DFT results

With EAM (force field), we obtain for Ti3W9Al4 (C2) (+0.8% biaxial strain in the (001) plane) a volume per atom of 17 Å³ per atom.
In experiments on unstrained WN (P-6m2), the volume is 10.23 Å³/atom (diffraction). Calculations on WN (P63mc) (-1.2% biaxial strain in the (10-10) plane) with PET-OMat-S (machine-learned potential) yield a volume per atom of 12 Å³ per atom.
With DFT-PBE, we obtain for LuAP (I4/mcm) a volume per atom of 10 Å³ per atom.
With PBE+D3, we obtain for In₈P₇As (R3) (under uniaxial strain of -2.4% in the [0001] direction) a volume per atom of 24 Å³ per atom.
With DFT-PBEsol, we obtain for CoPd₂Ni₃ (C2) a volume per atom of 12 Å³ per atom.
With DFT-r2SCAN, we obtain for Rb₂TaNbO₆ (Pmm2) a volume per atom of 14 Å³ per atom.
Calculations on In2PSb (P-4m2) with PET-OMAD-S (machine-learned potential) yield a volume per atom of 30 Å³ per atom.
Calculations on CuCo₅S₈ (F-43m) ((111) plane strained biaxially by +1%) with DFT-PBEsol yield a volume per atom of 14 Å³ per atom.
Experimentally, LiIn (Fd-3m) has a volume of 19.53 Å³/atom (diffraction). With DFT-r2SCAN, we obtain for LiIn (Fd-3m) a volume per atom of 20 Å³ per atom.
When unstrained RbTaO3 (C2/m) is measured, the volume is 16.53 Å³/atom (diffraction). With PET-OMAD-S (machine-learned potential), we obtain for monoclinic RbTaO3 (C2/m) (+2.4% uniaxial strain along [010]) a volume per atom of 17 Å³ per atom.
With PET-OMat-S (machine-learned potential), we obtain for Sn6SSe3Te2 (C2/m) (-2.4% biaxial strain in the (001) plane) a volume per atom of 28 Å³ per atom.
With DFT-PBE, we obtain for ZnCd (Fd-3m) a volume per atom of 18 Å³ per atom.